Simulation summary

[PBE+D3(BJ)] ScNbS2Se2 (space group P3m1, No. 156), neutral S on the Se site (next to 3 Sc), 24-atom cell, from the pure elements: ΔEf = -0.1 eV
[PBEsol] SnSi5C6 (space group P3m1): calculated widest DOS gap near the Fermi level EF = 0.639 eV, calculated HOMO-LUMO gap = 0.639 eV
[MACE-MPA-0+D3(BJ) (machine-learned potential)] NaMo3Se3 (space group P63/m, No. 176): atomic volume = 20 Å³ per atom
[optB88-vdW] CaAl2Si2, film, in (11-20) orientation,, about 8 Å thick, with Mg for the outermost Ca: ionisation energy = 4.5 eV
[HSE06] ordered InGa0.5Al0.5S3 (space group R3, No. 146): calculated band gap Eg = 1.7 eV
[r2SCAN] Nb2CN (space group R-3m, No. 166): density of states within about 0.2 eV of the Fermi energy = 0.284 states/eV per atom, average Fermi velocity = 7.698 10⁵ m/s
[LDA] (1 0 0)-oriented InGaTe5 surface (space group I-4, No. 82), 11.9 Å film: electron affinity (EA) = 4.6 eV
[vdW-DF-cx] yttrium chloride (space group C2/m, No. 12): atomic volume = 30 Å³ per atom [observed: volume 31.05 Å³/atom (diffraction)]
[PW91] (11-20)-oriented NbMoN2 surface (space group P-6m2, No. 187), 7.3 Å film: density of states within about 0.2 eV of the Fermi energy = 0.409 states/eV per atom
[HSEsol] (0 0 1)-oriented ordered Hf0.5Ti0.5O2 surface (space group P2/c, No. 13), 7.7 Å film: electron affinity (EA) = 3.2 eV
[PET-OMAD-S (machine-learned potential)] ordered Sc2Al0.5Ga0.5YN4 (space group Fmmm, No. 69): ΔEf = -1.6 eV atom⁻¹
[PBE] (0 1 0)-oriented tin monosulfide surface (space group Pnma, No. 62), 4.0 Å film: calculated band gap Eg = 1.3 eV [observed: bulk SnS (Pnma): band gap 1.1 eV]
[RPBE] ordered Ge0.6Si0.4 (space group R3m, No. 160): calculated widest DOS gap near the Fermi level EF = 0.378 eV, calculated HOMO-LUMO gap = 0.378 eV [observed: Ge0.6Si0.4 (alloy, amorphous): optical gap 1.53 eV (film, hydrogenated (about 10 at.% H), E04 gap (absorption 10^4 cm-1), photothermal deflection spectroscopy)]
[PBE] ordered W0.5Mo0.5O3 (space group P4mm, No. 99), Nb replacing W, 1 in 4 (remark: doubtful: the cell's symmetry or starting geometry may have kept it from a lower structure): M_tot per cell = 0.107 μ_B, maximum atom-resolved spin moment = 0.006 μ_B
[LDA] Be3Mn (space group Pm-3m, No. 221): calculated band gap Eg = 0.0 eV
[PET-OMAD-S (machine-learned potential)] ordered Hf0.6Zr0.4N (space group C2/m, No. 12), neutral vacant N site (next to 5 Hf and 1 Zr), 30-atom cell, from the pure elements: ΔEf = 3.4 eV
[GFN1-xTB (tight binding)] ZrGeSi4N8 (space group C2/m, No. 12): atomic volume = 10 Å³ per atom
[PBE+D3(BJ)] Sn3SSe5 (space group Cm, No. 8), atomically thin sheet, 1 layer (remark: doubtful): ionisation energy = 5.9 eV
[PBEsol] HfSn3O8 (space group C2/m, No. 12), neutral vacant Sn site (site 1 of 2), 36-atom cell: M_tot per cell = 3.925 μ_B, maximum atom-resolved spin moment = 0.417 μ_B
[r2SCAN] ordered Sn1.5Si1.5N4 (space group P-6, No. 174): lattice parameter a = 8.216 angstrom, cell length c = 3.145 angstrom
[PBEsol] ordered VTa0.5Nb0.5O4 (space group C222, No. 21): ΔEf = -2.6 eV atom⁻¹
[PBE] CoCuSi2, (010) film, about 12 Å thick (on the ordered crystal's own axes), with Pd for the outermost Cu: mean NN distance = 2.314 angstrom, out-of-plane distance between the outermost atoms = 10.70 angstrom, shortest interatomic distance between a substituted site and the remainder of the film = 2.388 angstrom
[PBE+U] BaSrHfTiO6 (space group F-43m) (remark: doubtful: it includes the strain energy of another functional's geometry): ΔH_mix relative to BaSrTi2O6 (Fm-3m) and BaSrHf2O6 (Fm-3m) = -1.915 meV per atom
[revPBE] ordered Mo0.75W0.25S2, atomically thin sheet: electron affinity (EA) = 4.0 eV
[PBEsol0] ordered Mg0.5Zn0.5WO4 (space group P2, No. 3): calculated widest DOS gap near the Fermi level EF = 5.256 eV, calculated HOMO-LUMO gap = 5.256 eV
[PBE] zirconia, film, in (001) orientation,, about 8 Å thick: calculated band gap Eg = 4.0 eV
[PBE] (1 1 0)-oriented niobium nitride surface (space group I41md, No. 109), 5.1 Å film (remark: doubtful: it includes the strain energy of another functional's geometry): surface formation energy = 2.8 J m-2
[PBEsol] (0 1 0)-oriented Ta2W3 surface (space group Fmmm, No. 69), 6.8 Å film: mean NN distance = 2.717 angstrom, z_max − z_min of the slab's atomic positions = 4.615 angstrom, minimum nearest-neighbour distance = 2.686 angstrom
[LDA] GeCSi10 (space group P1): calculated HOMO-LUMO gap = 0.019 eV
[PBEsol] vacancy-ordered double perovskite cesium hexachlorostannate, neutral vacant Cl site, 36-atom cell (remark: doubtful): M_tot per cell = 0.999 μ_B
[LDA] ordered Zr0.5Ti0.5Pb (space group Pmma, No. 51), W replacing Ti, 12.5% W: density of states within about 0.4 eV of the Fermi energy = 0.710 states/eV per atom
[PBE] CuPt-ordered Ga0.5Al0.5As (space group R3m, No. 160): atomic volume = 24 Å³ per atom